Calculated properties

* ScInYN3 (P-3m1): PET-OMAD-S (machine-learned potential) formation energy from the elements -1.25 eV atom⁻¹
* AlLaO₃ (Cm): DFT-PBE atomic volume 14.6 Å³ per atom [lab value: AlLaO3 (Pm-3m): volume = 11.11 Å³/atom (diffraction)]